DFT results

Q: What does PET-MAD-S 1.6 (machine-learned potential) give for TiVGe4 [F222] (remark: without LO-TO splitting)?
A: The highest optical phonon frequency at Γ is 330 cm⁻¹.

Q: What does DFT-PBE give for Hg2BiCl [R3m] (P = 1 GPa)?
A: The D(E) averaged from about 0.2 eV below to about 0.2 eV above E_F is 0.197 states/eV per atom.

Q: What does DFT (LDA) give for Sr3ZrHfTiO9 [Amm2] (biaxially strained by -1.5% in the (100) plane)?
A: The electron effective mass m* is 0.61 m₀.

Measurements on MgZnO2 (alloy, P63mc) find a band gap of 4.5 eV (film).
Task: estimate the MS2 result for MgZnO2 [P-6m2].
Answer: calculated bandgap 1.27 eV

Task: estimate the SevenNet-0 (machine-learned potential) result for Ti7C2N5 [C2/m] (C2/m order with 52% unlike pairs).
Answer: heat of formation -1.58 eV atom⁻¹

Q: What does MACE-MPA-0 (machine-learned potential) give for AuLiGa [F-43m]?
A: The bulk elastic modulus is 47 GPa.

When unstrained AlAs (zincblende, F-43m) is measured, the electron mass is 0.35 m_e (X minimum).
Q: What does WC give for zinc-blende AlAs [F-43m] (+1.5% uniaxial strain along [111])?
A: The electron effective mass m* is 0.32 m₀.

Task: estimate the DFT (LDA) result for a 2D sheet of TiSnSe4.
Answer: D(E) averaged from about 0.2 eV below to about 0.2 eV above E_F 0.207 states/eV per atom

Q: What does PET-OMat-S (machine-learned potential) give for Au4CuIn2Sn [Pmm2] (at 8 GPa)?
A: The volume is 18.7 Å^3/atom.

Q: What does SevenNet-l3i5 (machine-learned potential) give for MgBa2TeO6 [Fm-3m]?
A: The heat of formation is -2.27 eV atom⁻¹.

Measurements on unstrained BaO2 (C11, I4/mmm) find a static permittivity of 10.7 (at 2 MHz).
Q: What does DFT-PBE give for tetragonal BaO2 [I4/mmm] (-1% biaxial strain in the (110) plane)?
A: The static dielectric constant κ is 17.8.

Task: estimate the DFT-PBEsol result for YLuTa2O8 [C2] (+2% axial strain in the [010] direction).
Answer: calculated bandgap 3.92 eV